Simulation summary

## Li₂BiH₅ (I4/m)
AM05 results
theoretical VBM–CBM gap: 0.00 eV

## Co2Ni3Cu2 (R3m)
PW91 results
theoretical VBM–CBM gap: 0.00 eV

## In₂Ga₂SSe₃ (P3m1)
PBE+D3(BJ) results
theoretical VBM–CBM gap: 0.41 eV

## AlBN2 (P-4m2), +2.4% shear strain between [100] and [001]
DFT-HSE06 results
theoretical VBM–CBM gap: 4.39 eV

## SeS2 (C2), +2% biaxial strain in the (010) plane, other dimensions held
GW (G₀W₀@PBE) results
theoretical VBM–CBM gap: 1.98 eV

## Ta3SnS6 (P63/mcm)
PW91 results
theoretical VBM–CBM gap: 0.00 eV

## Ta₂CTe₂, two-dimensional structure
DFT-PBE results
theoretical VBM–CBM gap: 0.00 eV

## Li2SbVO6 (R-3)
GW (G₀W₀@PBE) results
theoretical VBM–CBM gap: 2.92 eV

## Co₂Cu (P3̄m1)
RPBE results
theoretical VBM–CBM gap: 0.00 eV

## zinc-blende ZnS (F-43m)
HSE06@PBE results
theoretical VBM–CBM gap: 3.43 eV
expt.: band gap = 3.54 eV (sphalerite, 298 K)

## SiGe (Pmm2), +1.5% isotropic strain within the (001) plane
B3LYP results
theoretical VBM–CBM gap: 1.45 eV
expt.: Si0.5Ge0.5 (alloy, amorphous): optical gap = 1.45 eV (film, hydrogenated a-Si,Ge:H, about 50 at.% Ge, glow discharge, Tauc plot)

## CLLC (Cs₂LiLaCl₆) (P4/mmm), P4/mmm-type order, 67% pairs of dissimilar atoms
DFT-PBE results
theoretical VBM–CBM gap: 3.47 eV

## Nb₂AsP (Imm2), uniaxially strained by +1% along [100]
DFT-PBE results
theoretical VBM–CBM gap: 0.00 eV

## antiperovskite Cr₃GaN (Pm3̄m), +1% isotropic strain within the (001) plane
SCAN results
theoretical VBM–CBM gap: 0.00 eV

## Ge₂SeS (Pmc2₁)
DFT (LDA) results
theoretical VBM–CBM gap: 0.83 eV
expt.: Ge2SeS (alloy, Pnma): band gap = 1.38 eV (polarised absorption and photoreflectance)

## delta-HAlO₂ (Pmn2₁)
DFT (LDA) results
theoretical VBM–CBM gap: 5.98 eV

## SrCa₂F₆ (P3̄m1), -3.6% biaxial (0001) strain at constant perpendicular cell length
HSE06@PBE results
theoretical VBM–CBM gap: 9.66 eV

## MgZnO₂ (Cm), P = 12 GPa
mBJ results
theoretical VBM–CBM gap: 3.98 eV
expt.: Mg0.5Zn0.5O (alloy): band gap = 4.5 eV (film, metastable solid solution)

## LiBeAs (P4/nmm), +2.25% biaxial (110) strain at constant perpendicular cell length
HSE06@PBE results
theoretical VBM–CBM gap: 1.68 eV

## BaSrPt₁₀ (P6/mmm), -2% isotropic strain within the (0001) plane
DFT-PBE results
theoretical VBM–CBM gap: 0.00 eV

## hafnium titanate (HfTiO₄) (P2₁/c), uniaxially strained by -1% along [100]
DFT-PBEsol results
theoretical VBM–CBM gap: 2.21 eV
expt.: HfTiO4 (orthorhombic, Pbcn): optical gap = 3.42 eV (film, annealed, indirect allowed transition, XPS Hf:Ti 0.38:0.62, optical absorption)

## Sn3SO6 (P21/m)
HSE06@PBE results
theoretical VBM–CBM gap: 3.12 eV

## thallium tantalum selenide (Tl₃TaSe₄) (I4̄3m)
r2SCANh results
theoretical VBM–CBM gap: 2.85 eV

## InAl₂Sb₃ (P3m1), uniaxially strained by +1% along [11̄00]
DFT-PBE results
theoretical VBM–CBM gap: 0.38 eV